## orthorhombic PdNiSi2 [Pmn21]
PBEsol results
bulk modulus B_0: 176 GPa

## (0 1 0) monoclinic Al6As5P surface [Cm], thickness t = 12.1 Å
PBE results
surface energy: 0.72 J m-2

## (11-20) rhombohedral ordered Mg0.5Cd0.5Te surface [R3m], thickness t = 7.0 Å
PBEsol results
valence band maximum below the vacuum level: 5.46 eV

## hexagonal ordered Ta0.5Nb0.5C [P-6], N at the C position (next to 3 Nb and 2 Ta), dopant: N, 5.56%
revTPSS results
remark: doubtful: the cells may differ in a second way, such as a distortion that only some of them made, so their differences needn't come from the stated change
density of states within about 0.4 eV of the Fermi energy: 0.471 states/eV per atom

## orthorhombic ordered Sc0.5Al0.5N [Pna21], neutral Al monovacancy, 32-atom cell, chemical potentials of the pure elements
PBEsol results
remark: doubtful
E_form: 9.21 eV

## ZrTiSe4 [P2/m], sheet, 1 layer
MACE-MPA-0 (machine-learned potential) results
remark: doubtful: it includes the strain energy of another functional's geometry
E_f: -1.20 eV atom⁻¹

## molybdenum diselenide (MoSe2), two-dimensional structure
HSEsol results
computed widest band gap in the vicinity of the Fermi level: 2.130 eV
computed HOMO-LUMO energy gap ΔE_HL: 2.130 eV

## (11-20) rhombohedral ordered Ga0.8Al0.2P surface [R3m], thickness t = 7.7 Å
PBEsol results
electron affinity: 4.31 eV

## rhombohedral SrCaC2O6 [R-3]
PBEsol results
ρ_calc: 3.122 g/cm^3
⟨d_NN⟩: 1.522 Å
a-axis length: 5.110 Å
cell length c: 17.48 Å
average nearest-neighbor distance around Ca (CN = 6): 2.332 Å
average nearest-neighbor distance around Sr (CN = 6): 2.528 Å

## trigonal Cd2MnS3 [P3m1], Cl at the S position (next to 3 Cd and 1 Mn), 1 of 12 replaced
PBE results
remark: not the ground state
substitution energy E_sub: 0.59 eV

## InBi [P4/nmm], (100) surface, 14.7 Å film
PW91 results
remark: doubtful: it includes the strain energy of another functional's geometry
surface energy: 0.38 J m-2

## (0 1 0) orthorhombic FeCoB2 surface [Amm2], thickness t = 8.6 Å
PBE results
surface energy: 3.18 J m-2

## ordered Sb2Se1.5Te1.5, two-dimensional structure
LDA results
electron affinity: 5.11 eV

## (1 1 0) rock salt strontium telluride surface, thickness t = 11.7 Å
PW91 results
electron affinity: 2.66 eV
measured: SrTe (Fm-3m): electron affinity = 2.4 eV (temperature dependence of conductivity and thermionic emission)

## trigonal GeSb4Te4 [P-3m1], neutral Te monovacancy (6-fold site), 36-atom cell, chemical potentials of the pure elements
PBE results
remark: doubtful
E_form: 1.76 eV

## trigonal In2GaAl3N6 [P3m1], C at the N position (site 4 of 6), 1 of 18 replaced
PBE results
substitution energy E_sub: 4.16 eV